Computed values

| Compound | Space group | Case | measured | Method | Volume per atom [A^3/atom] |
|---|---|---|---|---|---|
| ordered LiZnAs0.5P0.5 | No. 115 | periodic 1/1 multilayer | - | DFT (PBEsol) | 16.1 |
| ZnO (zinc(II) oxide) | No. 216 | - | ZnO (P63mc): volume 11.80 Å³/atom (diffraction) | PBE+D3(BJ) | 12.1 |
| Ti2AlN | P63/mmc | +1.2% biaxial strain in the (0001) plane | - | DFT (PBEsol) | 13.1 |
| Li2CN2 | I4/mmm | -1.5% biaxial strain in the (001) plane | unstrained Li2CN2 (I4/mmm): volume 11.78 Å³/atom (diffraction) | PET-MAD-S 1.6 (machine-learned potential) | 11.4 |